Simulation summary

formula; symmetry; measured; method; remark; result
Zn2GaCr3O8; R-3m; -; r²SCAN; -; "largest atomic magnetic moment 2.42 Bohr magnetons; saturation magnetic polarisation J_s 0.00 T; energy of the lowest non-ferromagnetic order relative to the ferromagnetic state -26 meV per magnetic atom"
KPt2O6; P-31m; -; r²SCAN; -; "largest atomic magnetic moment 0.44 Bohr magnetons; saturation magnetic polarisation J_s 0.25 T; modulus of the electron spin polarization P(E_F) 90 %; energy of the lowest non-ferromagnetic order relative to the ferromagnetic state 0.0 meV per magnetic atom"
Ba2Ce2Th3O11; R-3m; -; r2SCAN+U; the magnetic order is undecided; "largest atomic magnetic moment 0.91 Bohr magnetons; saturation magnetic polarisation J_s 0.08 T; energy of the lowest non-ferromagnetic order relative to the ferromagnetic state 0.0 meV per magnetic atom"
TlFe2OF5; Immm; -; r2SCAN+U; -; "largest atomic magnetic moment 3.84 Bohr magnetons; saturation magnetic polarisation J_s 0.00 T; energy of the lowest non-ferromagnetic order relative to the ferromagnetic state -220 meV per magnetic atom"
FeTiBr4; P2/m; -; r2SCAN+U; the magnetic order is undecided; "largest atomic magnetic moment 3.63 Bohr magnetons; saturation magnetic polarisation J_s 0.14 T; energy of the lowest non-ferromagnetic order relative to the ferromagnetic state -17 meV per magnetic atom"
chromium(IV) oxide; I-42d; CrO2 (P42/mnm): saturation magnetisation 0.647 T (298 K); r2SCAN+rVV10; -; "largest atomic magnetic moment 1.61 Bohr magnetons; saturation magnetic polarisation J_s 0.49 T; modulus of the electron spin polarization P(E_F) 100 %; energy of the lowest non-ferromagnetic order relative to the ferromagnetic state 26.7 meV per magnetic atom"
UHf2N2; R-3m; -; r²SCAN; -; "largest atomic magnetic moment 1.54 Bohr magnetons; saturation magnetic polarisation J_s 0.00 T; modulus of the electron spin polarization P(E_F) 0.0 %; energy of the lowest non-ferromagnetic order relative to the ferromagnetic state -8 meV per magnetic atom"
CsKV2S4; I-4; -; GGA-PBE; -; "largest atomic magnetic moment 1.72 Bohr magnetons; saturation magnetic polarisation J_s 0.20 T; modulus of the electron spin polarization P(E_F) 100 %; energy of the lowest non-ferromagnetic order relative to the ferromagnetic state 61 meV per magnetic atom"
SrLaCuO4; I4mm; -; r²SCAN; -; "largest atomic magnetic moment 0.77 Bohr magnetons; saturation magnetic polarisation J_s 0.00 T; energy of the lowest non-ferromagnetic order relative to the ferromagnetic state -153 meV per magnetic atom"
Li2CuFeO4; I-4m2; -; r2SCAN+U; -; "largest atomic magnetic moment 3.93 Bohr magnetons; saturation magnetic polarisation J_s 0.00 T; energy of the lowest non-ferromagnetic order relative to the ferromagnetic state -153 meV per magnetic atom"
Ba2FeMoO6; P-6m2; Ba2FeMoO6 (Fm-3m): ordered moment 4.1 μB (for Fe, give or take 0.1, at 10 K, by neutron diffraction, on a powder), saturation moment per atom 0.37 μB (polycrystal, 8 K, SQUID magnetometry); r²SCAN; -; "largest atomic magnetic moment 3.64 Bohr magnetons; saturation magnetic polarisation J_s 0.33 T; modulus of the electron spin polarization P(E_F) 100 %; energy of the lowest non-ferromagnetic order relative to the ferromagnetic state 30 meV per magnetic atom"
FeO(OH)·H2O; Cm; -; r2SCAN+U+rVV10; -; "largest atomic magnetic moment 3.83 Bohr magnetons; saturation magnetic polarisation J_s 0.00 T; energy of the lowest non-ferromagnetic order relative to the ferromagnetic state -173 meV per magnetic atom"
CsOsTeO6; P4122; -; r2SCAN+rVV10; -; "largest atomic magnetic moment 1.07 Bohr magnetons; saturation magnetic polarisation J_s 0.00 T"
Li2EuGeSe4; I-42m; -; r²SCAN; -; "largest atomic magnetic moment 6.90 Bohr magnetons; saturation magnetic polarisation J_s 0.00 T; energy of the lowest non-ferromagnetic order relative to the ferromagnetic state -2 meV per magnetic atom"
FeBe3; P4/mmm; -; r²SCAN; -; "largest atomic magnetic moment 1.62 Bohr magnetons; saturation magnetic polarisation J_s 0.11 T; modulus of the electron spin polarization P(E_F) 10 %; energy of the lowest non-ferromagnetic order relative to the ferromagnetic state -57.2 meV per magnetic atom"
LiMn2O2(PO4); P-1; -; r2SCAN+U; -; "largest atomic magnetic moment 3.26 Bohr magnetons; energy of the lowest non-ferromagnetic order relative to the ferromagnetic state -54.6 meV per magnetic atom"